Simulation summary

DFT-PBE predicts that WMoO₆ (P4/mmm) (ordered, space group P4/mmm, 33% unlike pairs) has a volume of 14.0 Å³/atom.
PBE+D3(BJ) gives TaPtAs2Cl2 (Pm) a density of 7.984 g/cm³, a mean distance to the nearest neighbour of 2.491 Å, a lattice constant a of 5.885 Å, a lattice constant b of 3.111 Å, a lattice constant c of 7.216 Å and a β of the conventional cell of 110.0 °.
DFT-PBE gives a sheet of WMoSe₄ (strained +1% along both in-plane axes) an ionization energy of 5.27 eV.
DFT-PBEsol gives AuCu₂Sn (P6̄m2) a density of states within about 0.2 eV of the Fermi level of 0.425 states/eV per atom and a mean Fermi velocity of 9.539 10⁵ m/s.
DFT-PBE gives Y3Si6N11 (P4bm) (+2% uniaxial strain along [001], other dimensions held) a hole mass (harmonic mean over directions) of 1.564 m_e, an energy relative to the unstrained cell of 4.385 meV/atom and a uniaxial stress, positive in tension of 5.975 GPa.
B3LYP predicts that Sb₂SSeTe (R3m) ((0001) plane strained biaxially by +1.5%) (remark: doubtful: the step to a band edge, which was taken from another method's bands, may not hold here) has a theoretical band gap of 0.94 eV.
DFT (LDA) gives Nb₄CN₃ (Cmmm) (same cell size and shape as Hf₄CN₃) a density of states within about 0.2 eV of the Fermi level of 0.451 states/eV per atom.
DFT-PBE predicts that WMoSiN (Pmm2) has a theoretical band gap of 0.00 eV.
AM05 gives MoNbN₂ (P6̄m2) a density of states within about 0.2 eV of the Fermi level of 0.428 states/eV per atom and a mean Fermi velocity of 4.119 10⁵ m/s.
DFT-PBEsol gives TaNb₃Se₈ (P2/m) (-1.5% strain applied along the [100] axis) a longest distance from Nb to its first shell of neighbours of 2.598 Å.
rVV10 predicts that rock-salt HfC (Fm-3m) has a volume of 12.8 Å³/atom.
DFT-PBEsol gives MgZn₃O₄ (P3m1) ((0001) plane strained biaxially by -3.6%) (remark: doubtful: the differences between the cells may be largely numerical noise or rounding) a mean electron mass of 0.20 m_e.
r²SCAN+rVV10 predicts that Ti₄Co₅Pt (P4/mmm) (remark: doubtful: it includes the strain energy of another functional's geometry) has an energy of formation of -0.24 eV/atom.
DFT-PBE predicts that Cu₃NbSe₃S (R3m) has a volume of 22.9 Å³/atom.
DFT-PBE predicts that MnNiC2O6 (R-3) has a largest spin moment on one atom of 4.467 μB.
DFT-PBEsol predicts that ε-TaN (P6̄2m) ((0001) plane strained biaxially by -1.5%) has a lattice constant a of 5.105 Å, a lattice constant c of 2.922 Å, a density of 14.73 g/cm³, a mean distance to the nearest neighbour of 2.061 Å, a shortest distance from N to its first shell of neighbours of 2.020 Å and a longest distance from N to its first shell of neighbours of 2.142 Å. In the lab, unstrained TaN (hexagonal, P-62m) shows a density of 14.1 g/cm³ (directly measured, not X-ray density). In the lab, unstrained TaN (ε, hexagonal, P-62m) shows a = 5.191, c = 2.906 Å.
DFT-PBEsol predicts that YAH (YAlO₃) has an energy relative to the Pm-3m structure of -14.54 meV/atom.
CHGNet 0.3.0 (machine-learned potential) gives Zn5SSe2Te2 (Imm2) (-0.8% uniaxial strain along [100]) a volume of 25.2 Å³/atom.
SevenNet-0 (machine-learned potential) gives Be₃CuO₄ (Amm2) a volume of 8.4 Å³/atom.
PBE+D3(BJ) predicts that CuBr-IV ((001) plane strained biaxially by +0.75%) (remark: doubtful: the cell may not be fully relaxed) has a volume of 21.0 Å³/atom. When unstrained CuBr (F-43m) is measured, the volume is 23.09 Å³/atom (diffraction).
revTPSS predicts that hexagonal MnTe (same cell size and shape as CrTe) has a density of states within about 0.2 eV of the Fermi level of 0.610 states/eV per atom, a mean Fermi velocity of 4.174 10⁵ m/s, a spin polarisation near the Fermi level of 7.93 % and a largest spin moment on one atom of 3.998 μB. When unstrained MnTe (NiAs type, P63/mmc) is measured, the ordered moment is 5 μB (for Mn).
WC predicts that Ni₃Cu₃Sn₂ (Pm) has a volume of 13.3 Å³/atom.
DFT-PBEsol predicts that NiAgIn (P3m1) (+2% strain applied along the [11̄00] axis) has a volume of 15.7 Å³/atom.
DFT-PBEsol gives W₃MoO₁₂ (P4mm) ((001) plane strained biaxially by +0.75%) a strain normal to the (001) plane of -0.617 %.